r2SCAN predicts that VAlGaInAs4 (Pm) (uniaxially strained by +2.4% along [100]) has a net magnetization of 0.25 μB per atom. HSE12+SOC gives Zn2TiGe (C2/m) a volume per atom of 14.8 Å³/atom. HSE06 predicts that AgSc2Mg (Fm-3m) has a volume per atom of 21.5 Å³/atom. PBEsol predicts that YNbO4 (I41/amd) has an incompressibility of 135 GPa. PET-OMat-S (machine-learned potential) predicts that WV3Si2C2 (P3m1) has a GH of 118.2 GPa, an E_Hill of 298.3 GPa, a C11 of 330.0 GPa, a C12 of 119.1 GPa, a C13 of 161.7 GPa and a C33 of 335.1 GPa. GFN1-xTB (tight binding) gives BeSe (P4/nmm) (+1% uniaxial strain along [100], other dimensions held) (remark: without LO-TO splitting) a highest phonon wavenumber at q = 0 (without LO–TO splitting) of 500 cm^-1. Experiment gives BeSe (F-43m) a highest zone-centre phonon of 501 cm⁻¹ (film, Raman scattering). r2SCAN gives RbLi2InBr5Cl (P1) (at 2 GPa) a unit-cell edge length a of 6.549 angstrom, a lattice constant b of 6.603 angstrom, a lattice parameter c of 8.379 angstrom, a D_calc of 3.752 g/cm³, an average distance from each atom to its closest neighbor of 2.630 angstrom and a shortest bond length from Rb to its first coordination sphere of 3.084 angstrom. PET-OMAD-S (machine-learned potential) gives InZnRbBr6 (P312) a GH of 6.96 GPa, an E_Hill of 18.23 GPa, a C11 of 33.35 GPa, a C12 of 15.93 GPa, a C13 of 7.57 GPa and a C33 of 21.88 GPa. r2SCAN+D3(BJ) gives Mo2Ti2S5Te3 (P3m1) (uniaxially strained by +1.5% along [1-100]) a min. optical phonon freq. at Γ (imag. as negative) of 15.84 cm^-1. rVV10 gives Sb4Se3 (R-3m) (pressurized to 1 GPa) a unit-cell edge length a of 4.206 angstrom, a lattice parameter c of 39.67 angstrom, a D_calc of 5.935 g/cm³, an average distance from each atom to its closest neighbor of 2.907 angstrom, a shortest bond length from Sb to its first coordination sphere of 2.867 angstrom and a longest Sb–neighbour distance in the first coordination sphere of 3.049 angstrom. r2SCAN predicts that antifluorite Li2O (+6.75% shear, axes [001] and [110]) (remark: without LO-TO splitting) has a highest phonon wavenumber at q = 0 (without LO–TO splitting) of 558 cm^-1. Experiment gives unstrained Li2O (antifluorite, Fm-3m) a highest zone-centre phonon of 520 cm⁻¹ (powder, Raman spectroscopy). PBEsol gives SnMg3CaN4 (Cm) (remark: doubtful) a static dielectric constant of 27.9. PBEsol predicts that AgK3Rb2O2Te (Pmm2) (ε_biax = +1% in the (100) plane) has an E_strain of 0.991 meV atom⁻¹ and a ⟨σ∥⟩ (tension positive) of 0.503 GPa. rigid-ion Morse (force field) predicts that β-TiAl2O5 (remark: doubtful: it relaxed to a cell whose proportions differ from the given one's by over 8%) has a volume per atom of 10.2 Å³/atom. RS-DDH predicts that ZnHgMg2Se4 (Pmm2) has a calculated bandgap of 2.22 eV. HSE06 predicts that TlSiO3 (P-31m) has a D_calc of 6.445 g/cm³, an average distance from each atom to its closest neighbor of 1.777 angstrom, a unit-cell edge length a of 5.350 angstrom, a lattice parameter c of 5.832 angstrom and a mean distance between the thallium site and the 6 closest atoms of 2.257 angstrom.